Computed values

antifluorite Na2S in Fm-3m, biaxial ε∥ = +1%, (001) plane by PET-OMat-S+D3(BJ) (machine-learned potential) -> volume per atom 23 Å^3/atom [experiment: unstrained Na2S (Fm-3m): volume 23.39 Å³/atom (diffraction)]
ScTlS2 in P6_3/mmc, biaxial ε∥ = -1%, (0001) plane by HSE -> theoretical minimum vertical band gap 2.641 eV
Ba8FeRh4 in Pm-3m by GGA-PBE -> net magnetic moment μ 0.0 Bohr magnetons per atom
rhombohedral AgBiSe2 in R-3m, +3% uniaxial strain along [0001], other dimensions held by GGA-PBE -> E(ε) − E(0) 4.595 meV atom⁻¹, longitudinal stress in uniaxial tension (+) or compression (−) 1.908 GPa
Sn2PtFeLa in I-4m2 by MACE-MPA-0 (machine-learned potential) -> volume per atom 23 Å^3/atom
ScCsF4 in I-4m2, cell parameters taken from CsGaF4 by SevenNet-l3i5 (machine-learned potential) -> GH 6.20 GPa, Hill Young's modulus EH 16.41 GPa, elastic modulus C11 27.43 GPa, elastic modulus C12 11.60 GPa, elastic modulus C13 10.58 GPa, elastic modulus C33 20.70 GPa
SrO in P4/nmm by WC (remark: doubtful: it includes the strain energy of another functional's geometry) -> total-energy difference E − E_P63/mmc 185.8 meV atom⁻¹
ordered Sn0.5Si0.5O2 in C2/c by rigid-ion Morse (force field) -> frequency of the lowest Γ-point optical mode (negative values denote imaginary frequencies) -36.17 1/cm
BeCo2Ti in Fm-3m, biaxial ε∥ = +2.25%, (110) plane by GGA-PBE -> ⟨vF⟩ 3.214 10⁵ m/s
AlScO3 in R3c by r²SCAN+D3(BJ)-ATM (remark: without LO-TO splitting) -> highest-frequency Γ mode without LO–TO splitting 727 1/cm
Al2Ga4N3P3 in Cm, biaxial ε∥ = -1.5%, (100) plane by MACE-MPA-0 (machine-learned potential) -> E(ε) − E(0) 2.972 meV atom⁻¹, mean in-plane stress σ∥ (positive = tensile) -2.036 GPa
bcc Rb by GGA-PBEsol -> volume per atom 87 Å^3/atom [experiment: volume 88.14 Å³/atom (77 K, diffraction)]